crystal; space group; system; method; remark; result; experimental value
MoRu; P-6m2; at 7.5 gigapascals; vdW-DF-cx; -; "DOS within ~0.2 eV of EF 0.873 states/eV per atom; average vF 5.247 10⁵ m/s"; -
W5Mo2; I4/mmm; +2.4% (001) biaxial strain, out-of-plane dimension fixed; r²SCAN; -; DOS within ~0.2 eV of EF 0.475 states/eV per atom; -
NbWIr6; P-6m2; -; GGA-PBEsol; -; DOS within ~0.2 eV of EF 0.445 states/eV per atom; -
SiPb; I-4m2; -; GGA-PBE; -; "DOS within ~0.2 eV of EF 0.495 states/eV per atom; average vF 11.44 10⁵ m/s"; -
MnFeCoSi; F-43m; -; DFT-LDA; -; "DOS within ~0.2 eV of EF 1.028 states/eV per atom; average vF 1.527 10⁵ m/s; DOS spin polarization near EF 35.73 %; largest atomic spin magnetic moment 2.222 Bohr magnetons"; ordered moment 2.22 μB (polycrystal, for Mn, 295 K, XMCD sum rules)
NbWS2Te2; P3m1; [1-100] axis strained uniaxially by +0.8%; GGA-PBEsol; -; DOS within ~0.2 eV of EF 0.631 states/eV per atom; -
MnSe; P63/mmc; -; RPBE; not the ground state; "DOS within ~0.2 eV of EF 0.713 states/eV per atom; average vF 4.050 10⁵ m/s; DOS spin polarization near EF -3.04 %; largest atomic spin magnetic moment 3.611 Bohr magnetons"; -
WCr2N3; P-6m2; -; GGA-PBEsol; -; DOS within ~0.2 eV of EF 0.698 states/eV per atom; -
SnGe; P63mc; -; DFT-LDA; -; DOS within ~0.2 eV of EF 0.041 states/eV per atom; -
Fe2Co2N; P4/mmm; (001) plane strained biaxially by -0.8%; DFT-LDA; -; "DOS within ~0.2 eV of EF 1.111 states/eV per atom; DOS spin polarization near EF -22.12 %; largest atomic spin magnetic moment 2.073 Bohr magnetons"; -
Na2ScBiSb; P4/nmm; -; WC; -; DOS within ~0.2 eV of EF 0.815 states/eV per atom; -
MgLa6Al; P4/mmm; -; r2SCAN+D3(BJ)-ATM; -; DOS within ~0.2 eV of EF 1.232 states/eV per atom; -